Calculated properties

Crystal & Space group & System & expt. & Method & Remark & Result \\
\hline
Cl4 Mg1 Zn1 & C2/m & - & - & PBE+D3(BJ) & - & effective mass of electrons 0.47 mₑ \\
Ge1 O12 Si2 Sn3 & P2 & - & - & PBEsol & doubtful: it includes the strain energy of another functional's geometry & enthalpy of mixing ΔH_mix from the P2 end members SnSiO4 and SnGeO4 -26.40 meV atom⁻¹ \\
wurtzite MgSe & P63mc & (11-20) surface, 8.4 Å film & - & PW91 & - & E_vac − E_VBM 6.33 eV \\
w-BN & P63mc & (11-20) surface, 7.7 Å film & BN (cubic, F-43m): electron affinity -0.3 eV & revPBE & - & CBM depth below vacuum 2.47 eV \\
zinc-blende InSb & - & Hg incorporated on the In sublattice, 12.5% Hg & - & PBEsol & - & length of lattice vector a 6.502 Å; average bond length at the dopant site (4 nearest neighbors) 2.769 Å; relative change in volume per atom -0.896 % \\
Bi1 Lu2 P1 & R-3m & (11-20) surface, 4.0 Å film & - & PBEsol & - & E_vac − E_VBM 4.46 eV \\
Sn4Se5S3 & Cm & sheet, 2 layers & - & PBE+D3(BJ) & doubtful & CBM depth below vacuum 5.36 eV \\
Pb2 Se1 Te1 & R-3m & (11-20) surface, 6.7 Å film & - & PET-MAD-S 1.6 (machine-learned potential) & - & γ_surf 0.53 J/m^2 \\
N3 Nb2 Ta4 & C2/m & - & - & SevenNet-0 (machine-learned potential) & - & modulus of rigidity (Hill average) 87.91 GPa; Hill-averaged Young's modulus 240.2 GPa; VRH Poisson's ratio 0.366 \\
Al1 Ga2 P3 & I-4m2 & (100) surface, 7.7 Å film & - & PBEsol+D3(BJ) & - & E_vac − E_VBM 5.46 eV \\
Al3 Nb1 Pt2 & Pmc2_1 & - & - & PBE & - & length of lattice vector a 4.156 Å; b lattice parameter 8.293 Å; c-axis length 5.455 Å; mass density 9.962 g cm⁻³; mean nearest-neighbour distance 2.578 Å; smallest interatomic separation 2.495 Å \\
zinc-blende SiGe & - & (110) surface, 4.0 Å film, hydrogen-capped & Si0.5Ge0.5 (alloy, amorphous): optical gap 1.43 eV (film, hydrogenated a-Si,Ge:H, about 50 at.% Ge, magnetron sputtered, Tauc plot) & PBE0@PBE & - & calculated electronic band gap 3.61 eV \\
C1 Ge1 Si2 & P-4m2 & neutral Li at an interstitial site, 32-atom cell, from the pure elements & - & r2SCAN+D3(BJ)-ATM+SOC & doubtful: it includes the strain energy of another functional's geometry & E_form 0.44 eV \\
body-centered cubic Mo & - & (110) surface, 8.9 Å film & work function 4.95 eV ((110) face) & PBEsol & - & work function Φ 4.69 eV \\
Al2 N5 Sc3 & Immm & (010) surface, 6.6 Å film & - & LDA & - & CBM depth below vacuum 3.63 eV \\
Ag2 Ni3 Sn2 & C2/m & (001) surface, 5.1 Å film & - & PBE & - & DOS near EF (about ±0.2 eV) 0.924 states/eV per atom \\